CeB6 (Pm-3m) | DFT-PBE | volume per atom 10.0 Å³/atom; vs lab value: volume 10.12 Å³/atom (165 K, diffraction)
TiSiO4 (P2, No. 3) | LDA+U (remark: doubtful) | electron effective mass m* 1.76 mₑ
In2SSe2 (P-3m1, No. 164) | r2SCAN+D3(BJ) | enthalpy of formation -0.69 eV/atom
AuGaSe2 (P3m1), at 3 GPa | DFT (LDA) | DOS near EF (about ±0.2 eV) 0.308 states/eV per atom
ordered WSe1.75Te0.25 (Pm, No. 6) | PBE+D3(BJ) | volume per atom 20.4 Å³/atom
HfSn3S8 (C2/m, No. 12), biaxially strained by +1.5% in the (100) plane, cell otherwise fixed | PBE+D3(BJ) | hole effective mass (harmonic mean over directions) 0.540 mₑ | elastic strain energy 4.574 meV atom⁻¹ | average in-plane stress (tensile positive) 2.196 GPa
MgSiSb2 (R3m, No. 160) | MACE-MPA-0 (machine-learned potential) | enthalpy of formation 0.07 eV/atom
ceria (CeO2), biaxially strained by +2% in the (111) plane, cell otherwise fixed | DFT-PBEsol | total (electronic + ionic) dielectric constant 32.8; vs lab value: unstrained CeO2 (cubic, Fm-3m): static permittivity 26
Pb2Hg6SeSTe6 (R3m) | DFT (LDA) | electron effective mass m* 0.24 mₑ
LiGaTe2 (R3m) | hybrid DFT (HSE06) | calculated lowest direct bandgap 0.224 eV; vs lab value: LiGaTe2 (chalcopyrite, I-42d): band gap 2.31 eV
Nb2S5 (I4/mmm, No. 139) | PET-OMAD-S (machine-learned potential) | enthalpy of formation -0.47 eV/atom
La2GaScO6 (P4/mmm, No. 123) | DFT (LDA) | frequency of the lowest Γ-point optical mode (negative values denote imaginary frequencies) -122.4 cm⁻¹
ScGe2SbS5 (P3m1, No. 156) | rVV10 | crystallographic density Dx 3.924 g/cc | ⟨dNN⟩ 2.659 angstrom | cell parameter a 3.864 angstrom | length of lattice vector c 15.46 angstrom | first-shell ⟨d⟩ at the S site 2.710 angstrom
ordered Sr0.5Ca0.5PbO3 (Imm2, No. 44) | DFT (LDA) | crystallographic density Dx 7.566 g/cc | ⟨dNN⟩ 2.193 angstrom | cell parameter a 5.840 angstrom | unit cell dimension b 8.241 angstrom | length of lattice vector c 5.820 angstrom | average distance from the Pb site to its 6 nearest neighbors 2.156 angstrom
Al3B5N8 (Amm2), at 6 GPa | r2SCAN+D3(BJ) | volume per atom 9.6 Å³/atom
AgGaTe2 (I4/mcm, No. 140) | DFT-PBEsol | enthalpy of formation 0.03 eV/atom; vs lab value: AgGaTe2 (I-42d): formation enthalpy -140.2 kJ/mol
alpha-AgSbS2 (C2/c, No. 15) | mBJ | electron effective mass m* 0.75 mₑ
TaNb2BiO10 (Amm2, No. 38), in the TaNb2VO10 lattice | optB88-vdW | electron effective mass m* 0.99 mₑ
AgInSn (P3m1) | DFT-PBE | enthalpy of formation 0.05 eV/atom
CoNi5O6 (P-3m1), +2.4% biaxial strain in the (0001) plane, other dimensions held | SCAN | calculated electronic band gap 1.30 eV
ZrSiC2 (R3m) | AM05 | volume per atom 13.1 Å³/atom
WS2, sheet, +1% biaxial strain in its plane | SevenNet-0+D3(BJ) (machine-learned potential) (remark: without LO-TO splitting) | highest-frequency Γ mode without LO–TO splitting 407 cm⁻¹
ordered Zr0.75Hf0.25O2 (P-4m2, No. 115), +1.5% biaxial strain parallel to (110) | DFT-PBEsol | elastic strain energy 6.270 meV atom⁻¹ | average in-plane stress (tensile positive) 5.998 GPa
Nb2CSi (R-3m), at 15 GPa | DFT-PBE | cell parameter a 3.113 angstrom | length of lattice vector c 19.03 angstrom | crystallographic density Dx 7.049 g/cc | ⟨dNN⟩ 2.284 angstrom | shortest Si nearest-neighbour distance 2.679 angstrom | first-shell Si bond distance (max.) 2.679 angstrom